Pt3PdCo4 (space group P-6m2), fixed Co4Ni3Pd cell by rSCAN => magnetization M 1.09 Bohr magnetons per atom
CrPS2 (space group C2/m) by DFT (PBEsol) (remark: doubtful: it relaxed to a cell whose proportions differ from the given one's by over 8%) => magnetization M 0.00 Bohr magnetons per atom
L12 Pd3Fe (space group Pm-3m), antiferromagnetic order between adjacent (110) planes by DFT (LDA) => magnetization M 0.00 Bohr magnetons per atom [experiment: Pd3Fe (Pm-3m): saturation moment per atom 1.09 μB (experimental moment per formula unit)]
Al5Ni2RhCo2 (space group P4mm) by DFT (r2SCAN) (remark: doubtful) => magnetization M 0.16 Bohr magnetons per atom
CuNi2Pt4Co (space group P4mm) by DFT (PBEsol) => magnetization M 0.56 Bohr magnetons per atom
CoFe8 (space group I4/mmm) by DFT (PBEsol) => magnetization M 2.23 Bohr magnetons per atom
Rh3Cr (space group Pm-3m), +3.6% [111] uniaxial strain by MN15-L (remark: doubtful) => magnetization M 0.53 Bohr magnetons per atom
MoGd2O2 (space group I4/mmm), uniaxially strained by +2% along [001], zero transverse strain by DFT (PBEsol) => magnetization M 3.56 Bohr magnetons per atom